DFT (PBE) run on Li3FeF6 [R-3] finished: largest local magnetic moment (spin contribution) = 4.162 μB
PBE+U run on Gd2Ni7P4 [Pmn21] finished: largest local magnetic moment (spin contribution) = 6.890 μB
r2SCAN meta-GGA run on NiCrO4 [Cmcm], [100] axis strained uniaxially by -1% finished: largest local magnetic moment (spin contribution) = 1.584 μB, energy relative to the unstrained structure = 0.702 meV atom⁻¹, uniaxial stress σ (positive in tension) = -1.908 GPa
DFT (PBE) run on La3Mn4Pb4 [I-42m] finished: largest local magnetic moment (spin contribution) = 2.680 μB
PBE+U run on Mg2Cr3O8 [P6_3mc] finished: largest local magnetic moment (spin contribution) = 2.230 μB
DFT-LDA run on NaCrO2 [C2/m], lattice fixed to that of NaVO2 finished: largest local magnetic moment (spin contribution) = 2.876 μB
DFT (PBEsol) run on ilmenite-type MnSnO3, [1-100] axis strained uniaxially by +0.75% finished: largest local magnetic moment (spin contribution) = 4.305 μB, energy relative to the unstrained structure = 0.309 meV atom⁻¹, uniaxial stress σ (positive in tension) = 1.246 GPa
r2SCAN+D3(BJ) run on TaMo3S5Se3 [P3m1], (0001) biaxial strain, ε = +2% (remark: doubtful) finished: largest local magnetic moment (spin contribution) = 0.456 μB
PBE+U run on Ba2CoGa3O8 [P2_1] finished: largest local magnetic moment (spin contribution) = 3.010 μB
DFT (PBE) run on Rb2NiAs2 [Cmcm] finished: largest local magnetic moment (spin contribution) = 0.000 μB
PBE+U run on RbMnZrF7 [Cmcm] finished: largest local magnetic moment (spin contribution) = 4.690 μB
DFT (PBE) run on Mn7Zn5B3 [Pmma] finished: largest local magnetic moment (spin contribution) = 2.680 μB
PBE+U run on Sr2NiTeO6 [I4/m], [001] axis strained uniaxially by +1% (remark: not the ground state) finished: largest local magnetic moment (spin contribution) = 1.827 μB
r2SCAN meta-GGA run on MnS2 [Pnnm] finished: largest local magnetic moment (spin contribution) = 1.456 μB [experiment: MnS2 (pyrite, Pa-3): ordered moment = 5 μB (for Mn)]
HSE06 hybrid DFT run on CdNiCl4, 2D sheet finished: largest local magnetic moment (spin contribution) = 1.678 μB
LDA (VWN) run on ZnNiO2 [R-3m] finished: largest local magnetic moment (spin contribution) = 1.495 μB
AM05 run on Sr2ScRuO6 [R-3] finished: largest local magnetic moment (spin contribution) = 1.717 μB [experiment: Sr2ScRuO6 (P21/c): ordered moment = 1.97 μB (for Ru, 3 K, neutron powder diffraction)]
HSE03 run on alpha-FePO4 (remark: not the ground state) finished: largest local magnetic moment (spin contribution) = 3.905 μB [experiment: FePO4 (Pnma): ordered moment = 4.15 μB (for Fe, at 2 K, by neutron diffraction, on a powder)]
r2SCAN meta-GGA run on CuCrO2 [C2/m] finished: largest local magnetic moment (spin contribution) = 2.805 μB [experiment: CuCrO2 (R-3m): ordered moment = 2.8 μB (for Cr, give or take 0.2, the largest moment of an elliptical helix, at 5 K, by neutron diffraction, on a single crystal)]
DFT (PBEsol) run on MnSe [R-3m] finished: largest local magnetic moment (spin contribution) = 4.066 μB
r2SCAN meta-GGA run on Na3V4O8 [Pmmn] finished: largest local magnetic moment (spin contribution) = 1.730 μB
PBE+U run on Pb5HfMn4O15 [Cmm2] finished: largest local magnetic moment (spin contribution) = 3.410 μB
optB88-vdW run on CaMn2SbBi [P3m1] finished: largest local magnetic moment (spin contribution) = 3.501 μB
PBE+U run on EuPd2Al3 [P6/mmm] finished: largest local magnetic moment (spin contribution) = 6.740 μB
r2SCAN meta-GGA run on NaMnVF6 [P4_2nm], (001) biaxial strain, ε = -0.5% finished: largest local magnetic moment (spin contribution) = 4.600 μB, energy relative to the unstrained structure = 0.386 meV atom⁻¹, mean in-plane stress σ_∥ (positive = tensile) = -0.626 GPa
DFT (PBE) run on LuFe2Al10 [Cmcm] finished: largest local magnetic moment (spin contribution) = 0.000 μB
DFT (PBE) run on Fe2SeTe [P-3m1] finished: largest local magnetic moment (spin contribution) = 2.674 μB
HSE06 hybrid DFT run on Sr2HfRuO6 [I4/m] finished: largest local magnetic moment (spin contribution) = 1.496 μB
HSEsol run on MnO [I-4m2] finished: largest local magnetic moment (spin contribution) = 3.785 μB [experiment: MnO (phase not stated): ordered moment = 4.58 μB (for Mn, type-II antiferromagnetic phase)]
r2SCAN meta-GGA run on La3GdPt4Bi4 [P-43m], +1.5% axial strain along [001] at fixed cross-section finished: largest local magnetic moment (spin contribution) = 6.827 μB
SCAN run on CoTiF6 [Fm-3m], -4.5% biaxial strain in the (001) plane (remark: not the ground state) finished: largest local magnetic moment (spin contribution) = 2.748 μB
PBE+U run on Cs2TlVO4 [P2_1/m] finished: largest local magnetic moment (spin contribution) = 0.000 μB